{"formula": "monoclinic Sc2O3", "case": "N_O center (site 2 of 5), 1 in 18", "xc": "PBE0+D3(BJ)-ATM", "remark": "doubtful", "calculated width of the largest electronic gap close to EF [eV]": 3.202, "measured": "undoped Sc2O3 (Ia-3): band gap 5.9 eV (single crystal)"}
{"formula": "orthorhombic PbCsBr3(010) surface", "case": "9.1 Å film", "xc": "HSE06", "calculated lowest direct band-gap energy E_dir [eV]": 4.131}
{"formula": "orthorhombic ordered Al0.5Ga0.5N", "sg": "Pmn21, orthorhombic", "xc": "PBE", "heat of formation [eV atom⁻¹]": -0.90}
{"formula": "tetragonal KCs5Te2H2", "sg": "I4/mmm, tetragonal", "xc": "PET-OMat-S (machine-learned potential)", "θD from the mean sound velocity [K]": 143.5}
{"formula": "wurtzite HgTe(10-10) surface", "case": "4.0 Å film", "xc": "HSE06", "conduction band minimum below the vacuum level [eV]": 3.79, "measured": "HgTe (F-43m): electron affinity 5.5 eV"}
{"formula": "monoclinic InAg3(100) surface", "sg": "C2/m, monoclinic", "case": "5.0 Å film", "xc": "r2SCAN", "remark": "doubtful: it includes the strain energy of another functional's geometry", "E_surf [J/m²]": 0.73}
{"formula": "altaite (PbTe)", "xc": "PBE", "volume per atom [Å^3/atom]": 35.8, "measured": "volume 33.36 Å³/atom (120 K, diffraction)"}
{"formula": "BaTaS3", "case": "(10-10) film, about 12 Å thick, with Te for the outermost S", "xc": "LDA+SOC", "E_vac − EF [eV]": 3.83}
{"formula": "pyrite-type MgTe2", "sg": "Pa-3", "xc": "PBE0@PBE", "calculated band gap [eV]": 2.48}
{"formula": "orthorhombic NiCoB2", "sg": "Amm2, orthorhombic", "case": "Au_Co center, 25% Au", "xc": "PBEsol", "a [Å]": 3.001, "b [Å]": 2.995, "c-axis length [Å]": 7.367, "average nearest-neighbor distance at the 7-coordinate dopant site [Å]": 2.328, "volume change per atom [%]": 6.968}
{"formula": "anatase HfO2", "xc": "SevenNet-0 (machine-learned potential)", "heat of formation [eV atom⁻¹]": -3.59, "measured": "HfO2 (monoclinic, P21/c): formation enthalpy -1113 kJ/mol (298 K)"}
{"formula": "anatase-type ZrO2", "sg": "I41/amd", "case": "(110) surface, 5.7 Å film", "xc": "PBE", "calculated band gap [eV]": 3.94, "measured": "bulk ZrO2 (phase not stated): band gap 5.8 eV"}
{"formula": "cubic ordered CdTe0.25S0.75", "sg": "Pm-3m, cubic", "xc": "PET-OMat-S (machine-learned potential)", "remark": "doubtful: the cell and its end members may not have kept one structure", "mixing enthalpy with respect to Fm-3m CdTe and Fm-3m CdS [meV atom⁻¹]": 77.21}
{"formula": "triclinic In10Sb3PAs6", "sg": "P1, triclinic", "xc": "PET-MAD-S 1.6 (machine-learned potential)", "volume per atom [Å^3/atom]": 29.9}
{"formula": "Sb2Se3", "sg": "Pnma", "case": "sheet, 1 layer", "xc": "PBE+D3(BJ)", "avg. NN distance rNN [Å]": 2.715, "height difference Δz between the highest and lowest atoms [Å]": 6.225, "a [Å]": 3.991, "b [Å]": 9.745}
{"formula": "tetragonal Ni2YSi2(100) surface", "sg": "I4/mmm, tetragonal", "case": "5.9 Å film", "xc": "PBEsol", "density of states N(E) averaged over approximately EF ± 0.2 eV [states/eV per atom]": 0.609}
{"formula": "monoclinic Li2SiMoTe6", "sg": "Cm, monoclinic", "case": "I_Te center (site 2 of 5), 1 in 18", "xc": "PBE", "remark": "doubtful", "b [Å]": 8.413, "volume change per atom [%]": 3.450}
{"formula": "tetragonal ordered Ge2.5Si0.5N4", "sg": "I-4, tetragonal", "case": "V_N[0] center (next to 2 Ge and 1 Si), 28-atom cell, from the pure elements", "xc": "r2SCAN+D3(BJ)-ATM", "remark": "doubtful: it includes the strain energy of another functional's geometry", "formation enthalpy [eV]": 3.77}
{"formula": "monoclinic Al2GaIn3As2Sb4", "sg": "Cm, monoclinic", "xc": "PBE", "heat of formation [eV atom⁻¹]": -0.17}
{"formula": "trigonal Pb2SnSeTe2(10-10) surface", "sg": "P-3m1, trigonal", "case": "15.4 Å film", "xc": "PET-OMAD-S (machine-learned potential)", "E_surf [J/m²]": 0.41}
{"formula": "Mg3Zn2O5", "sg": "C2/m", "case": "(100) surface, 17.1 Å film", "xc": "LDA", "avg. NN distance rNN [Å]": 2.018, "slab thickness between the outermost nuclei [Å]": 16.19, "shortest interatomic distance [Å]": 1.850}
{"formula": "InGaAs2", "sg": "P3m1", "case": "(11-20) surface, 8.4 Å film", "xc": "RPBE", "remark": "doubtful: it includes the strain energy of another functional's geometry", "E_surf [J/m²]": 0.29}
{"formula": "bcc In(110) surface", "case": "15.8 Å film", "xc": "LDA", "calculated band gap [eV]": 0.00, "measured": "bulk In (I4/mmm): band gap 0 eV (a metal, no gap)"}
{"formula": "NiTi2", "sg": "Fm-3m", "case": "Ag substituting for Ni, 1 in 8", "xc": "PBEsol", "ΔE_sub [eV]": 1.72}